First-principles data

| Compound | Symmetry | experiment | Method | Remark | Computed VBM–CBM gap [eV] |
|---|---|---|---|---|---|
| GdSc₂₂CrTe₁₂Se₂₄ | Pm, no. 6 | - | DFT-HSE06 | - | 1.22 |
| ScFe₂Sn | I4/mmm, no. 139 | - | DFT-r2SCAN | - | 0.00 |
| OsTe₂ | Pa-3, no. 205 | - | DFT-HSE06 | - | 0.45 |
| LiTlHgZnS₄ | I-4, no. 82 | - | G0W0 with spin-orbit coupling | - | 1.90 |
| CsAg2I3 | P-4m2 | - | DFT-HSE06 | - | 3.07 |
| SiC | P-3m1, no. 164 | SiC (6H): band gap 3.0 eV (indirect, approximate) | DFT-HSE06 | - | 2.08 |
| GaAl₃O₆ | R3, no. 146 | GaAl3O6 (alloy, R-3c): band gap 7.88 eV (film, XPS energy-loss onset) | DFT-r2SCAN | - | 5.74 |
| LiMg₃InO₅ | Cmcm, no. 63 | - | HSEsol | - | 4.36 |
| Ca3MoO6 | R-3 | - | DFT-HSE06 | - | 4.02 |
| KSnPS₄ | P2₁, no. 4 | - | DFT-HSE06 | - | 2.74 |
| Sr₂PbHfSi₂O₁₀ | P-1, no. 2 | - | DFT-HSE06 | - | 4.09 |
| Cu₂Al₂SeS₃ | C2, no. 5 | - | DFT-r2SCAN | - | 2.03 |
| Bi₇Cu₈GeS₁₆ | Pm, no. 6 | - | DFT-r2SCAN | - | 0.00 |
| Fe₈SnSe₁₈ | Pnnm, no. 58 | - | DFT-HSE06 | - | 0.33 |
| Cu₂SiSe₃ | P1, no. 1 | - | DFT-HSE06 | - | 1.31 |
| NdOsGeSi₂ | I4mm, no. 107 | - | DFT-r2SCAN | 4f levels left out | 0.00 |